Simulation summary

Within DFT-HSE06, orthorhombic magnesium orthovanadate (Mg3V2O8) (Cmce, No. 64) is found to have a volume of 11.0 Å³/atom. cubic SnPr3 (Pm-3m, No. 221) was studied in DFT-r2SCAN, where its volume equals 31.1 Å³/atom. In the lab, SnPr3 (Pm-3m) shows a volume of 31.06 Å³/atom (diffraction). LaNi2Al3 (Cmcm) was studied in DFT-r2SCAN, where its volume equals 16.8 Å³/atom. As measured, it has a volume of 17.06 Å³/atom (diffraction). Within DFT-r2SCAN, Zr4Co3Ni (Im-3m) is found to have a volume of 16.5 Å³/atom. tetragonal ZnHf2 (I4/mmm, No. 139) was studied in r2SCAN+rVV10, where its volume equals 19.3 Å³/atom. MgFe2O(PO4)2 (Pnma) was studied in r2SCAN+U, where its volume equals 11.4 Å³/atom. Within DFT-r2SCAN, orthorhombic NaGe3P3 (Pmc21, No. 26) is found to have a volume of 22.8 Å³/atom. Measurements on NaGe3P3 (Pmc21) find a volume of 22.51 Å³/atom (93 K, diffraction). Within DFT-HSE06, scheelite-type calcium tungstate is found to have a volume of 13.2 Å³/atom. As measured, it has a volume of 13.02 Å³/atom (298 K, diffraction). Within DFT-r2SCAN, tetragonal WSiO5 (P4/n, No. 85) is found to have a volume of 12.0 Å³/atom. tetragonal Cu15MgLa16Sb32 (I-42m, No. 121) was studied in r2SCAN+rVV10, where its volume equals 24.9 Å³/atom. Within DFT-r2SCAN, rhombohedral CaHgC2O6 (R-3, No. 148) is found to have a volume of 12.3 Å³/atom. cubic Fe3CuSr4O12 (Im-3m, No. 229) was studied in r2SCAN+U, where its volume equals 11.4 Å³/atom. Within DFT-r2SCAN, ScCu5Ga7 (Imm2) is found to have a volume of 14.3 Å³/atom. Within DFT-r2SCAN, rhombohedral Al28Hf14C35Cl (R3, No. 146) (spin polarisation off) is found to have a volume of 11.8 Å³/atom. Within DFT-r2SCAN, monoclinic NiNb3Si3 (C2/m, No. 12) is found to have a volume of 14.5 Å³/atom. Ca2RuGe2 (C2/m) was studied in DFT-r2SCAN, where its volume equals 21.7 Å³/atom. cubic zirconium vanadate (Pa-3, No. 205) was studied in DFT-HSE06, where its volume equals 17.6 Å³/atom. tetragonal AlCo4Fe3 (P4/mmm, No. 123) was studied in DFT-r2SCAN, where its volume equals 11.4 Å³/atom. Within DFT-r2SCAN, tetragonal ZnRh23Nb8 (P4/mmm, No. 123) is found to have a volume of 14.5 Å³/atom. monoclinic InTe2Se (P21/m, No. 11) was studied in r2SCAN+rVV10, where its volume equals 29.9 Å³/atom. trigonal In2Ag5O6 (P-31m, No. 162) was studied in DFT-r2SCAN, where its volume equals 14.2 Å³/atom. monoclinic Ga3Ni7 (C2/m, No. 12) was studied in DFT-r2SCAN, where its volume equals 11.2 Å³/atom. Ti5Si4 (Pnma) was studied in DFT-PBEsol, where its volume equals 14.8 Å³/atom. Within DFT-r2SCAN, VSi2 (Fddd) is found to have a volume of 12.5 Å³/atom. When VSi2 (P6422) is measured, the volume is 12.82 Å³/atom (diffraction).